{"formula": "Sn₂NbS₆", "sg": "C2/m, #12", "case": "atomically thin sheet, 2 layers", "xc": "r2SCAN+D3(BJ)", "cleavage energy [J/m²]": 0.3}
{"formula": "Fr₄TeO₅", "sg": "I4, #79", "case": "vanadium at the Te position, 1 in 4", "xc": "r2SCAN+D3(BJ)-ATM", "total spin magnetic moment of the cell [μ_B]": 1}
{"formula": "ordered Hf₀.₅Zr₀.₅Au₅Ag₂", "sg": "Cmmm, #65", "xc": "MS1", "N(E) within ~0.4 eV of EF [states/eV per atom]": 0.339}
{"formula": "Hg₅CdS₆", "sg": "P1, #1", "case": "Bi_Cd center, 1 in 4", "xc": "r2SCAN+D3(BJ)", "theoretical maximum gap around the Fermi energy [eV]": 1.484, "theoretical E_gap (HOMO-LUMO) [eV]": 0.000}
{"formula": "BaNi2P2O8", "sg": "R-3", "case": "Sn substituting for P, 1 in 8", "xc": "HSE06", "remark": "not the ground state", "theoretical maximum gap around the Fermi energy [eV]": 4.117, "theoretical E_gap (HOMO-LUMO) [eV]": 0.370, "total spin magnetic moment of the cell [μ_B]": 15, "highest spin moment of any atom [μ_B]": 1.737}
{"formula": "PdLaGe₂(001) slab", "sg": "Cmcm, #63", "case": "6.6 Å film", "xc": "r2SCAN+D3(BJ)", "surface energy γ [J/m²]": 1.3}
{"formula": "MoW₄TaN₆", "sg": "P3m1, #156", "case": "neutral v_Ta center, 48-atom cell", "xc": "PBEsol", "N(E) within ~0.4 eV of EF [states/eV per atom]": 0.591}
{"formula": "Pd₄PtMg(100) slab", "sg": "Cmmm, #65", "case": "5.9 Å film", "xc": "HSE06", "theoretical energy band gap [eV]": 0.0}
{"formula": "SnRh₂Y", "sg": "P4/mmm, #123", "case": "Sb_Sn center, 1 in 8", "xc": "PBEsol", "ΔE_sub [eV]": 0.3}
{"formula": "CdCl₂", "sg": "R3̄m, #166", "case": "atomically thin sheet, 3 layers", "xc": "HSE06@PBE", "VBM depth below vacuum [eV]": 8.9}
{"formula": "RhTa(101) slab", "sg": "P4/mmm, #123", "case": "9.1 Å film", "xc": "HSE06", "remark": "doubtful: it includes the strain energy of another functional's geometry", "surface energy γ [J/m²]": 2.6}
{"formula": "PbGeSi₁₄C₄", "sg": "P1, #1", "xc": "PET-MAD-S 1.6 (machine-learned potential)", "polycrystalline shear wave velocity [km/s]": 4.424, "θD from the mean sound velocity [K]": 570.9}
{"formula": "PdPtFe₂Si₂", "sg": "P4mm, #99", "case": "Cr_Fe center, 1 in 8", "xc": "PET-OMat-S (machine-learned potential)", "ΔE_sub [eV]": 0.6}
{"formula": "PtNiO₃", "sg": "R3̄, #148", "xc": "AM05", "remark": "not the ground state; doubtful: it includes the strain energy of another functional's geometry", "heat of formation [eV/atom]": -0.6}
{"formula": "In₃PdPt₁₂", "sg": "P4/mmm, #123", "xc": "r2SCAN+SOC", "N(E) within ~0.4 eV of EF [states/eV per atom]": 0.779}
{"formula": "WC-type HfS", "case": "P_S center, 1 in 18", "xc": "HSE06", "N(E) within ~0.4 eV of EF [states/eV per atom]": 0.112}
{"formula": "CsBrF6", "sg": "R-3m", "xc": "r²SCAN", "theoretical energy band gap [eV]": 4.3}
{"formula": "RhCa₈", "sg": "Fm3̄m, #225", "xc": "PET-OMat-S (machine-learned potential)", "longitudinal acoustic velocity (polycrystalline average) [km/s]": 3.834, "polycrystalline shear wave velocity [km/s]": 2.054, "θD from the mean sound velocity [K]": 202.1}
{"formula": "Rb2PoBr6", "sg": "Fm-3m", "case": "(111) surface, 6.2 Å film", "xc": "HSE06", "surface energy γ [J/m²]": 0.0}
{"formula": "NiWP", "sg": "P6̄2m, #189", "xc": "PBEsol", "heat of formation [eV/atom]": -0.5}
{"formula": "NiBaO₃", "sg": "P6₃mc, #186", "case": "Be_Ni center, 1 in 6", "xc": "HSE06", "theoretical maximum gap around the Fermi energy [eV]": 1.433, "theoretical E_gap (HOMO-LUMO) [eV]": 1.278, "total spin magnetic moment of the cell [μ_B]": 2, "highest spin moment of any atom [μ_B]": 0.699}
{"formula": "RuCoZr₂Si₂", "sg": "C2/m, #12", "xc": "r2SCAN+rVV10", "N(E) within ~0.4 eV of EF [states/eV per atom]": 0.525, "mixing enthalpy with respect to Cmcm ZrCoSi and Cmcm ZrRuSi [meV atom⁻¹]": -9.883}
{"formula": "FeMnNi₂", "sg": "C2, #5", "xc": "r²SCAN", "N(E) within ~0.4 eV of EF [states/eV per atom]": 0.679, "spin polarization around the Fermi energy [%]": -54.54, "highest spin moment of any atom [μ_B]": 3.660}
{"formula": "Mg₂SiO₄", "sg": "Cmc2₁, #36", "case": "Ir_Mg center (4-fold site), 1 in 12", "expt.": "undoped Mg2SiO4 (Pnma): optical gap = 8.4 eV (optical absorption and reflectivity)", "xc": "HSE06", "theoretical maximum gap around the Fermi energy [eV]": 3.243, "theoretical E_gap (HOMO-LUMO) [eV]": 3.243, "total spin magnetic moment of the cell [μ_B]": 1, "highest spin moment of any atom [μ_B]": 0.775}
{"formula": "ordered ZrS₁.₇₅Se₀.₂₅", "sg": "Cm, #8", "case": "atomically thin sheet, 2 layers", "xc": "HSE06+D3", "theoretical energy band gap [eV]": 1.8}
{"formula": "IrCoLaGe₂(100) slab", "sg": "I4̄m2, #119", "case": "4.1 Å film", "xc": "r²SCAN", "N(E) within ~0.2 eV of EF [states/eV per atom]": 0.758}
{"formula": "Pd₄Fe(110) slab", "sg": "I4/m, #87", "case": "12.9 Å film", "xc": "r²SCAN", "vacuum work function [eV]": 4.5}
{"formula": "BiRuO₄(001) slab", "sg": "P2₁/c, #14", "case": "3.7 Å film", "xc": "HSE06", "vacuum work function [eV]": 5.3}
{"formula": "Cu₂SrSi₂(100) slab", "sg": "I4/mmm, #139", "case": "4.1 Å film", "xc": "PET-OMat-S (machine-learned potential)", "surface energy γ [J/m²]": 0.9}
{"formula": "ZnPd₇As₂Te₂", "sg": "I4/mmm, #139", "case": "neutral Te_As center, 24-atom cell", "xc": "PBEsol", "N(E) within ~0.4 eV of EF [states/eV per atom]": 0.406}
{"formula": "AlVO₃(100) slab", "sg": "P2₁/m, #11", "case": "14.7 Å film", "xc": "r²SCAN", "remark": "not the ground state", "E_vac − E_CBM [eV]": 4.1}
{"formula": "Co", "sg": "Fm3̄m, #225", "case": "Hf_Co center, 1 in 27", "xc": "MS0", "remark": "doubtful: it includes the strain energy of another functional's geometry", "ΔE_sub [eV]": -0.4}